Calculated properties

MoSTe (space group R3m), under 2 GPa pressure by HSE06@PBE → calculated lowest direct bandgap 2.055 eV
Ga$_2$InO$_6$Sc (space group P3m1) by mBJ → calculated lowest direct bandgap 4.107 eV
Al$_2$O$_6$SrZr (space group I$\bar{4}$2m) by DFT (r2SCAN) → calculated lowest direct bandgap 3.245 eV
CdS$_2$Zn (space group Pm), (001)-plane biaxial strain: +1.5%, cell clamped out of plane by HSE06@PBE → calculated lowest direct bandgap 2.342 eV
MoSn$_2$ (space group P6$_2$22) by HSE06@PBE (remark: doubtful: the step to a band edge, which was taken from another method's bands, may not hold here) → calculated lowest direct bandgap 0.699 eV
Al$_2$LuO$_6$Y (space group P4/mmm), under 6 GPa pressure by HSE06@PBE → calculated lowest direct bandgap 5.542 eV
CGeSZn (space group Pmm2) by DFT (PBEsol) → calculated lowest direct bandgap 0.798 eV
GeO$_8$Si$_3$ (space group Immm), +1.5% (001) biaxial strain by GW (G0W0 from PBEsol) → calculated lowest direct bandgap 6.164 eV
SnGeSb4Te8, sheet by GLLB-SC → calculated lowest direct bandgap 0.587 eV
Ge$_3$NaP$_3$ (space group Pmc2$_1$) by DFT (PBE) → calculated lowest direct bandgap 1.484 eV
GeHfO$_8$TiZr (space group I$\bar{4}$), at the lattice parameters of HfZrGeSiO$_8$ by hybrid DFT (HSE06) → calculated lowest direct bandgap 5.342 eV
Al$_2$O$_8$TaV (space group Cm) by DFT (PBEsol) → calculated lowest direct bandgap 2.285 eV
In4TeSe2S (space group P3m1) by GW (G0W0 from PBEsol) → calculated lowest direct bandgap 0.690 eV
Zn2PBr (space group R3m), -1% biaxial strain in the (0001) plane by r2SCAN+rVV10 → calculated lowest direct bandgap 0.233 eV
Tl4Ga4Se6TeS (space group Amm2) by hybrid DFT (HSE06) → calculated lowest direct bandgap 1.165 eV
GeBr4 (space group P21/c), +3% biaxial strain in the (001) plane by DFT (LDA) → calculated lowest direct bandgap 2.707 eV
GaN (space group P$\bar{6}$m2) by GW (G0W0 from PBEsol) → calculated lowest direct bandgap 2.909 eV [expt.: GaN (hexagonal, P63mc): band gap 3.4 eV]
AlGa$_4$Sb$_5$ (space group I$\bar{4}$) by mBJ → calculated lowest direct bandgap 1.122 eV [expt.: Al0.2Ga0.8Sb (alloy, F-43m): band gap 0.94 eV (300 K, cast ingot, p-type 8.6e17 to 2.8e18 cm-3, optical)]
anatase-type O$_2$Zr, -2.25% [001] uniaxial strain by GW (G0W0 from PBEsol) → calculated lowest direct bandgap 5.889 eV [expt.: unstrained O2Zr (monoclinic, P21/c): smallest direct gap 5.3 eV (electron energy loss spectroscopy)]
fluorite-type Cl$_2$Sr (space group Fm$\bar{3}$m), shear strain of +2.25% between the [110] and [001] directions by PBE+D3(BJ) → calculated lowest direct bandgap 5.524 eV [expt.: unstrained Cl2Sr (Fm-3m): band gap 7.5 eV]
B1 OSr, under 2 GPa pressure by GW (G0W0 from PBE) → calculated lowest direct bandgap 5.042 eV [expt.: OSr (NaCl structure, Fm-3m) at ambient pressure: smallest direct gap 5.79 eV (2 K, at X)]
O$_6$SnSr$_2$Zr (space group P4/mmm), under 3 GPa pressure by LAK → calculated lowest direct bandgap 3.981 eV
hexagonal Cl$_3$La, -2.4% (0001) biaxial strain by HSE06@PBE → calculated lowest direct bandgap 6.826 eV [expt.: unstrained Cl3La (P63/m): optical gap 6.53 eV (10 K, luminescence excitation spectrum)]
MoSSe, sheet, +1% biaxial strain in its plane by PBE0@PBE → calculated lowest direct bandgap 2.733 eV
GaTe, 2D slab by DFT (r2SCAN) → calculated lowest direct bandgap 2.268 eV
CdZnSi2Se6 (space group R3) by HSE06@PBE → calculated lowest direct bandgap 1.302 eV
rutile O$_2$Sn (space group P4$_2$/mnm) by GLLB-SC → calculated lowest direct bandgap 2.630 eV [expt.: band gap 3.7 eV (rutile, 0 K)]
INSr$_2$ (space group R$\bar{3}$m) by DFT (PBEsol) → calculated lowest direct bandgap 1.839 eV
BiSb$_3$Se$_4$Te$_2$ (space group R3m) by PBE+D3(BJ) → calculated lowest direct bandgap 0.295 eV
HfO$_6$SiZn$_2$ (space group P2$_1$/c) by HSE06@PBE → calculated lowest direct bandgap 5.233 eV
Ga$_2$InO$_6$Y (space group R3), +1% (10$\bar{1}$0) biaxial strain by DFT (PBEsol) → calculated lowest direct bandgap 2.215 eV
HfSnO4 (space group P2/c) by HSE06@PBE → calculated lowest direct bandgap 5.216 eV